DFT results

- (As4S5)(S8)3 [P1]: r2SCAN+rVV10 formation energy -0.02 eV/atom
- tetragonal magnesium selenide [I4/m, no. 87]: r2SCAN+rVV10 magnetic moment 0.00 μB/atom
- tetragonal Bi2Al2Ru6Ti6K [P-4m2, no. 115], temperature: 1200: PET-MAD, by classical dynamics at 300 K coefficient of linear thermal expansion (CLTE) at room temperature from MD simulations using a universal machine-learning potential 12.5 ×10⁻⁶ K⁻¹
- cubic Pd11Sb2As2 [Fd-3m, no. 227]: r2SCAN K0 163 GPa
- dhcp La [P63/mmc]: r2SCAN+rVV10 rigidity modulus 13 GPa, Young's modulus 34 GPa; vs expt.: shear modulus 14.9 GPa (dhcp), Young's modulus 36.6 GPa (4-layer polytype, CRC handbook value)
- monoclinic RuNdSi2 [P21/m, no. 11]: r2SCAN (remark: 4f moments left out) magnetic moment 0.00 μB/atom
- hexagonal Mo6Ga2N9 [P-62m, no. 189]: r2SCAN formation energy -0.45 eV/atom
- rhombohedral Sc2LiNaTe4 [R-3m, no. 166]: r2SCAN+rVV10 density 4.83 g cm⁻³, decomposition energy (negative if stable) 9 meV per atom, cohesive energy 4.04 eV/atom
- orthorhombic MnGd2N3 [Immm, no. 71]: r2SCAN rigidity modulus 110 GPa, Young's modulus 272 GPa
- cubic NiCo3Si8 [Pm-3m, no. 221]: LDA magnetic moment 0.00 μB/atom
- triclinic MoSn30RbSe32 [P1, no. 1]: r2SCAN+rVV10 cell volume per atom 27.2 Å^3/atom
- La2Cu2Ge2NH [P-4m2]: r2SCAN density 6.59 g cm⁻³, cohesive energy 4.51 eV/atom, electronic density of states at the Fermi level N(EF) 0.34 per eV per atom